Crystal & Symmetry & System & Method & Result & experiment \\
\hline
YZrO2N & C2/m & - & r2SCAN & net magnetic moment 0.00 μB per atom & - \\
Sr3Ni8B8 & C2/m & - & PBEsol+DMFT at 600 K with a fixed double counting, paramagnetic & paramagnet's gap by DMFT 0.0 eV; mass enhancement by DMFT 1.17; electronic heat capacity coefficient γ by DMFT, per formula unit 17.4 mJ/(mol K²); largest instantaneous local moment along one axis by DMFT 1.04 μB; paramagnet's largest lasting local moment along one axis by DMFT 0.06 μB & - \\
FeNb4Te4 & Ibam, No. 72 & double counting: fixed, bands: pbesol, kelvin: 600 & PBEsol+DMFT at 600 K with a fixed double counting & magnetic ions' share of the states at the poorer edge of the gap by DMFT, taken as 0 if there is no gap or a wide band sets it 0.00 % & - \\
Sr4MgPdSi2 & I4/mcm, No. 140 & - & r2SCAN & net magnetic moment 0.00 μB per atom & - \\
Li8Mn3GeO9 & Cm, No. 8 & - & r2SCAN+U & density 3.22 g/cm³ & - \\
InWN3 & P21 & - & r2SCAN & net magnetic moment 0.00 μB per atom & - \\
TlCu3Ti2Se5 & Cmcm, No. 63 & - & r2SCAN & bulk modulus 62 GPa & - \\
La2ZnRhSe6 & P1, No. 1 & - & r2SCAN+rVV10 & volume 24.0 Å³ per atom & - \\
Nb2Fe & P42/mnm, No. 136 & double counting: fixed, bands: r2scan, kelvin: 600 & r2SCAN+DMFT at 600 K with a fixed double counting & magnetic ions' share of the states at the poorer edge of the gap by DMFT, taken as 0 if there is no gap or a wide band sets it 0.00 % & - \\
hexagonal palladium silicide & - & - & r2SCAN & volume 14.1 Å³ per atom & volume = 13.94 Å³/atom (diffraction) \\
NiCrO2 & P21/m & - & r2SCAN+U & largest atomic moment 2.47 μB; magnetisation 0.53 T; lead of parallel spins over the best other order -15 meV per magnetic atom & - \\
tellurium disulfide & Ama2, No. 40 & - & r2SCAN+rVV10 & volume 29.6 Å³ per atom & - \\